- Ga2AlAs3 [P3m1], neutral Al antisite on the As site (next to 4 Ga), 24-atom simulation cell: DFT-r2SCAN theoretical widest gap near the Fermi level 0.452 eV, theoretical gap between filled and empty levels 0.000 eV
- Ga4Al2P3As3 [Cm], neutral vacant P site (site 1 of 3), 36-atom simulation cell: DFT-PBE theoretical widest gap near the Fermi level 0.359 eV, theoretical gap between filled and empty levels 0.000 eV
- Cd4SeTe3 [Pm]: PBEsol+D3(BJ) theoretical widest gap near the Fermi level 0.458 eV, theoretical gap between filled and empty levels 0.458 eV
- W2Mo2S7Se [Cm], S-site Sb (site 4 of 7), 1/14 substitution: HSE03 theoretical widest gap near the Fermi level 0.833 eV, theoretical gap between filled and empty levels 0.000 eV
- SnGeSSe [Pm]: rVV10 theoretical widest gap near the Fermi level 0.677 eV, theoretical gap between filled and empty levels 0.677 eV
- Cd5HgS6 [P3m1], neutral vacant S site (site 2 of 6), 36-atom simulation cell: HSE06@PBE theoretical widest gap near the Fermi level 1.759 eV, theoretical gap between filled and empty levels 1.759 eV
- MgZnO2 [P-4m2], neutral O vacancy, 32-atom cell: HSE06@PBE theoretical widest gap near the Fermi level 3.197 eV, theoretical gap between filled and empty levels 3.197 eV [experiment: Mg0.5Zn0.5O (alloy): band gap 4.5 eV (film)]
- CdZn2Te3 [P3m1]: PBEsol+D3(BJ) theoretical widest gap near the Fermi level 0.753 eV, theoretical gap between filled and empty levels 0.753 eV
- BaSrO2 [C2/m], -3.6% biaxial strain in the (11-20) plane ({110} of the parent cubic lattice): HSE06@PBE theoretical widest gap near the Fermi level 3.821 eV, theoretical gap between filled and empty levels 3.821 eV
- Ga3AlAs4 [P3m1]: PBEsol+D3(BJ) theoretical widest gap near the Fermi level 0.298 eV, theoretical gap between filled and empty levels 0.298 eV [experiment: Ga0.75Al0.25As (alloy, F-43m): band gap 1.81 eV (film, 300 K, direct, reflectivity)]
- In4Al2As5Sb [Cm]: DFT-HSE06 theoretical widest gap near the Fermi level 1.009 eV, theoretical gap between filled and empty levels 1.009 eV
- InGaAs2 [P1], neutral In antisite on the Ga site (site 1 of 3), 24-atom simulation cell: HSE06+D3(BJ) theoretical widest gap near the Fermi level 0.676 eV, theoretical gap between filled and empty levels 0.676 eV [experiment: Ga0.5In0.5As (alloy, F-43m): band gap 0.72 eV (polycrystal, 300 K, direct, n = 5e16 to 2.5e18 cm-3, photoconductivity)]
- ScAl2N3 [P-3m1], neutral vacant N site (next to 1 Al and 4 Sc), 36-atom simulation cell: DFT-PBE (remark: doubtful: the moment doesn't fit the electron count, so bands are partly filled on this k-mesh) theoretical widest gap near the Fermi level 0.844 eV, theoretical gap between filled and empty levels 0.000 eV
- MgCdSn2O6 [R3], Sb substituting for Cd, 1 in 4: DFT-PBEsol theoretical widest gap near the Fermi level 1.172 eV, theoretical gap between filled and empty levels 0.000 eV
- GaAlN2 [P3m1], (0001) biaxial strain, ε_∥ = -2%: DFT-PBEsol theoretical widest gap near the Fermi level 2.908 eV, theoretical gap between filled and empty levels 2.908 eV
- CuZn2AlSe4 [I-42m]: PBEsol+D3(BJ) theoretical widest gap near the Fermi level 0.893 eV, theoretical gap between filled and empty levels 0.893 eV
- rock-salt lithium hydride, Li-site Co, 1/27 substitution: AM05 (remark: doubtful) theoretical widest gap near the Fermi level 0.792 eV
- tetragonal tungstia [P4/nmm], W-site Mo, -1% biaxial strain in the (001) plane, 1/8 doping: HSE06@PBE theoretical widest gap near the Fermi level 2.099 eV, theoretical gap between filled and empty levels 2.099 eV [experiment: undoped WO3 (phase not stated): band gap 2.7 eV (indirect, approximate)]
- Al6Te2SSe3, Se-site As (site 2 of 2) in a sheet, 1/9 substitution: HSEsol theoretical widest gap near the Fermi level 1.355 eV, theoretical gap between filled and empty levels 0.976 eV, net spin moment of the cell 1 μB, largest spin moment on one atom 0.283 μB
- GaAlO3 [R3c], Ga-site In, 1/8 substitution: PBE0@PBE theoretical widest gap near the Fermi level 5.787 eV, theoretical gap between filled and empty levels 5.787 eV [experiment: GaAlO3 (alloy, R-3c): band gap 6.45 eV (film, XPS energy-loss onset)]
- MgPbO2 [P4mm], neutral vacant Pb site, 32-atom simulation cell: HSE06@PBE theoretical widest gap near the Fermi level 1.570 eV, theoretical gap between filled and empty levels 1.570 eV
- Ga2AlSbAs2 [Imm2]: PBE0@PBE theoretical widest gap near the Fermi level 1.738 eV, theoretical gap between filled and empty levels 1.738 eV
- HgS (mercury(II) sulfide) [P3221]: PBE+D3 theoretical widest gap near the Fermi level 1.851 eV, theoretical gap between filled and empty levels 1.851 eV [experiment: band gap 2.0 eV (red form)]
- wurtzite indium mononitride: HSE03 theoretical widest gap near the Fermi level 0.458 eV, theoretical gap between filled and empty levels 0.458 eV [experiment: band gap 0.69 eV (wurtzite, 298 K)]